Calculations on ZrTi2Te6 (P-31m) with rev-vdW-DF2 yield an energy of formation of -0.78 eV/atom.
With HSE06, we obtain for a neutral Sb-on-P antisite (site 4 of 6) in Ga3Al4P6Sb (R3m) (42-atom cell) a theoretical widest gap near the Fermi level of 0.491 eV and a theoretical gap between filled and empty levels of 0.491 eV.
With PBEsol, we obtain for NaZnHgGaO4 (I-4) a mean electron mass of 0.15 m_e.
With PBEsol, we obtain for Eu2GeSe4 (P21) a lattice constant a of 6.803 Å, a lattice constant b of 7.016 Å and a lattice constant c of 8.089 Å. In experiments on Eu2GeSe4 (P21), a = 6.964, b = 7.055, c = 8.4 Å (single crystal, 295 K, single-crystal X-ray diffraction, on the paper's own axes).
Calculations on the (110) half-Heusler ScNiBi surface (F-43m) (10.9 Å thick film) with MACE-MPA-0 (machine-learned potential) yield a surface energy of 1.06 J/m2.
With r2SCAN, we obtain for Cd substituting for Ge in orthorhombic MgGeN2 (Pna21) (1 in 8) a substitution energy of 5.56 eV.
Calculations on Rb2MnI6 (Fm-3m) with PBEsol (remark: doubtful: the moment doesn't fit the electron count, so bands are partly filled on this k-mesh) yield a largest spin moment on one atom of 3.258 μB.
With HSEsol, we obtain for a sheet of MgTe (R-3m) (3-layer) a theoretical band gap of 3.06 eV. Measurements on bulk MgTe (zincblende, F-43m) find a band gap of 3.4 eV (direct, low temperature).
With r2SCAN+SOC, we obtain for W3Al8 (C2/m) a density of states within about 0.4 eV of the Fermi level of 0.187 states/eV per atom.
With BEEF-vdW, we obtain for Hf substituting for Au in purple plague (AuAl2) (Fm-3m) (1 in 16) (remark: doubtful) a density of states within about 0.4 eV of the Fermi level of 0.314 states/eV per atom.
Calculations on Sc4Ir2Si (R-3m) with r2SCAN yield a density of states within about 0.2 eV of the Fermi level of 0.460 states/eV per atom.
Calculations on Os at the Fe position (6-fold site) in Fe3O4 (I41/amd) (1 of 12 replaced) with r2SCAN (remark: doubtful) yield a net spin moment of the cell of 52 μB.